Computed values

Crystal  Space group  System  Theory  Remark  Result  expt.
Ag<sub>2</sub>Pd<sub>2</sub>SnSb  P4mm, #99  -  DFT (LDA)  -  electronic density of states near the Fermi level (within about 0.2 eV) 0.346 states/eV per atom  -
GeSnO4  P21/c  -  DFT-r2SCAN  -  ΔH<sub>f</sub> -1.81 eV atom⁻¹  -
VIrSn  F-43m, #216  -  PET-OMat-S (machine-learned potential)  -  cell volume per atom 18.9 Å3/atom  -
PdO<sub>2</sub>F  C222<sub>1</sub>, #20  -  PET-OMat-S (machine-learned potential)  -  softest optical mode frequency at q = 0 (negative if unstable) 93.79 1/cm  -
Ti<sub>2</sub>InS  R3m, #160  -  BEEF-vdW  -  electronic density of states near the Fermi level (within about 0.2 eV) 0.854 states/eV per atom; average band velocity magnitude at E<sub>F</sub> 2.426 10⁵ m/s  -
Cs<sub>2</sub>Rb<sub>2</sub>OI<sub>2</sub>  I4/mmm, #139  -  r²SCAN+D3(BJ)-ATM  doubtful  directional harmonic mean hole mass ⟨1/m<sub>h</sub>*⟩⁻¹ 1.524 m_0  -
GaNbF<sub>6</sub>  Fm-3m, #225  -  DD-r²SCANH  -  calculated E<sub>g</sub> 7.21 eV  -
Y2Ni2Te  P-6m2  -1% biaxial strain in the (0001) plane  HSEsol+SOC  -  electronic density of states near the Fermi level (within about 0.2 eV) 0.712 states/eV per atom; strain-induced change in total energy 1.608 meV per atom; half-trace of the in-plane stress tensor (compression negative) -0.935 GPa  -
AgAlO2  P63/mmc  +3% uniaxial strain along [0001]  DFT-HSE06  -  calculated E<sub>g</sub> 2.55 eV  unstrained AgAlO2 (Pna21): band gap 2.83 eV
Sr<sub>2</sub>NiAgSi<sub>6</sub>  Amm2, #38  -  MACE-MPA-0 (machine-learned potential)  -  shear modulus (VRH average) 35.84 GPa; Young's modulus (Voigt–Reuss–Hill average) 93.24 GPa; highest zone-center phonon frequency of the computed cell 322.3 1/cm; ΔH<sub>mix</sub> relative to SrAgSi<sub>3</sub> (I4mm) and SrNiSi<sub>3</sub> (I4mm) -10.28 meV per atom; ν<sub>H</sub> 0.301; aggregate compressional wave velocity V<sub>P</sub> 5.256 km s⁻¹  -
RuCuGa<sub>2</sub>  Fm-3m, #225  -  DFT-r2SCAN  -  cell volume per atom 13.4 Å3/atom  -
MoPt2-type WPt<sub>2</sub>  -  [100] axis strained by -2.25%, remaining dimensions unchanged  PET-OMAD-S (machine-learned potential)  without LO-TO splitting  ω<sub>max</sub>(Γ) 191 1/cm  -